Calculated properties

| Crystal | Symmetry | System | experiment | Theory | Result |
|---|---|---|---|---|---|
| paratellurite (O2Te) | - | - | electronic permittivity = 5.38 (alpha, tetragonal paratellurite, single crystal, along c, 300 K, FT-IR reflectance), refractive index = 2.325 (mean index), size of the birefringence = 0.16 (paratellurite, single crystal, at 589 nm) | r²SCAN+D3(BJ) | lowest optical phonon at the zone centre (negative if imaginary) 57.98 cm⁻¹; mean electronic relative permittivity 5.122; long-wavelength refractive index (mean over directions) 2.263; birefringence (extraordinary less ordinary index) 0.147 |
| orthorhombic BaLa2O5Zn | No. 71 | - | BaLa2O5Zn (I4/mcm): volume = 15.38 Å³/atom (diffraction) | MACE-MPA-0 (machine-learned potential) | volume 16 Å³ per atom |
| trigonal Ba2BrH3 | No. 164 | +3% [11-20]/[1-100] shear strain | - | DFT-PBEsol | lowest optical phonon at the zone centre (negative if imaginary) 68.82 cm⁻¹; mean electronic relative permittivity 4.563; long-wavelength refractive index (mean over directions) 2.136 |
| thortveitite-type Sc2Ge2O7 | C2/m | +1.5% biaxial strain in the (100) plane | - | DD-RSH-CAM | calculated smallest direct gap 8.060 eV |
| w-BN | - | - | density = 3.48 g/cm³ (wurtzite, 300 K), a = 2.55 Å (wurtzite, 300 K) | r²SCAN+rVV10 | density 3.503 g/cm³; mean distance to the nearest neighbour 1.559 Å; lattice constant a 2.542 Å; lattice constant c 4.205 Å; shortest distance from B to another atom 1.559 Å |
| tetragonal CaLi4N2 | No. 141 | - | - | PET-OMAD-S (machine-learned potential) | elastic constant C44 28.83 GPa; Poisson's ratio (Hill average) 0.228; longitudinal speed of sound in a polycrystal 7.915 km/s; transverse speed of sound in a polycrystal 4.699 km/s; elastic Debye temperature 665.7 K |
| trigonal BaSi2 | No. 164 | uniaxial strain ∥ [0001]: +2.4% | - | DFT-HSE06 | density of states within about 0.2 eV of the Fermi level 0.184 states/eV per atom; mean Fermi velocity 6.044 10⁵ m/s; energy relative to the unstrained cell 3.483 meV/atom; uniaxial stress, positive in tension 1.863 GPa |
| orthorhombic InLiSSe | No. 24 | - | - | DFT-r2SCAN | volume 24 Å³ per atom |